Computed values

1. hexagonal nitrogen (N) (P6₃/mmc), -1% biaxial strain in the (0001) plane: PET-OMat-S+D3(BJ) (machine-learned potential) E(ε) − E(0) 0.059 meV/atom, mean in-plane stress (negative in compression) -0.075 GPa
2. C3H6S (P21/c): HSE06+D3(BJ) (remark: doubtful: it includes the strain energy of another functional's geometry) formation energy -0.09 eV per atom
3. RhCo2Pt2Al5 (P4/mmm): GGA-PBEsol (remark: doubtful: two programs disagree under PBEsol) single-crystal elastic constant C11 239.1 GPa
4. triclinic C₁₀H₁₈Br₂N₄S₂Sn (P-1), +2.4% uniaxial strain along [010], other dimensions held: r²SCAN+rVV10 (remark: doubtful: the cells may differ in a second way, such as a distortion that only some of them made, so their differences needn't come from the stated change) m_e* 2.52 m₀
5. Na2AgBiS4 (I-4): B1WC computed E_g 1.61 eV
6. CaPdAgSn2 (C2): r²SCAN electronic density of states near the Fermi level (within about 0.4 eV) 0.389 states/eV per atom, configurational energy (I-4m2 ordering taken as zero) -23.40 meV/atom
7. 2H-WSSe (P63mc): rev-vdW-DF2 formation energy -0.50 eV per atom
8. monoclinic CAsF₅N₂OS₂ (P2₁/c): vdW-DF computed E_g 2.52 eV
9. monoclinic BaAs₂F₈ (C2/m): vdW-DF-cx computed E_g 4.48 eV
10. trigonal GaSF (P3m1), at 0.5 GPa: QSGW computed E_g (direct) 6.165 eV
11. MnIrCoGe (F-43m): HSE12s single-crystal elastic constant C44 97.58 GPa, maximum local spin moment 4.156 μB, ν_H 0.308, polycrystalline longitudinal sound velocity 4.730 km s⁻¹, aggregate shear-wave velocity V_S 2.491 km s⁻¹, θ_D^el 347.1 K
12. Mg3Y3RhCuZn (P-62c): MS-B86bl (remark: doubtful: it includes the strain energy of another functional's geometry) formation energy -0.38 eV per atom
13. monoclinic W₃Se₃S₂Te (Cm), +2.25% shear strain between [100] and [010]: rev-vdW-DF2 strong-absorption onset (α = 10 μm⁻¹) 1.734 eV, reflectance R at λ = 589 nm 44.18 %, RI at 589 nm 4.751, imaginary refractive index (589 nm) 0.987, RI at 193 nm 1.776, imaginary refractive index (193 nm) 2.380
14. Fe3N (P6322), spins up-up-down-down: AM05 magnetization M 0.00 μ_B/atom [experiment: Fe3N (P6322): saturation moment per atom 1.5 μB (spontaneous magnetisation)]
15. cubic Zr₇AlN₂ (Fm-3m): PET-MAD-S 1.6 (machine-learned potential) polycrystalline longitudinal sound velocity 5.856 km s⁻¹, aggregate shear-wave velocity V_S 3.226 km s⁻¹, θ_D^el 406.1 K
16. rhombohedral Cr₂Hf₂C₃ (R3m), +1% biaxial strain in the (10-10) plane: GGA-PBEsol mean atomic volume 11.3 Å³/atom
17. CoNi5Si3 (Amm2): BLYP computed E_g 0.00 eV
18. HfZr3STe7 (P3m1), -1.6% biaxial strain in the (0001) plane: rev-vdW-DF2 mean atomic volume 28.3 Å³/atom
19. rhombohedral Ta₈NiC₄S₈ (R-3m), +0.5% biaxial strain in the (0001) plane: GGA-PBEsol computed E_g 0.00 eV
20. MnFe5CoNi (Immm), +1.5% biaxial strain in the (001) plane: GGA-PBEsol mean atomic volume 11.1 Å³/atom
21. rhombohedral InGa₃Al₃As₇ (R3m), -2.25% biaxial strain in the (0001) plane: HSE06 lattice strain perpendicular to the (0001) planes 1.109 %
22. monoclinic La₃Cd₂Sn₄ (C2/m): r²SCAN computed E_g 0.00 eV
23. trigonal Sr₅PbSe₆ (P-31m): GGA-PBEsol (remark: doubtful) m_e* 0.81 m₀
24. tetragonal Sr₂Pt₄Si₃ (I-4m2), -3% biaxial strain in the (100) plane, other dimensions held: GGA-PBEsol reflectance R at λ = 589 nm 47.78 %, RI at 589 nm 2.890, imaginary refractive index (589 nm) 2.647, RI at 193 nm 1.498, imaginary refractive index (193 nm) 1.620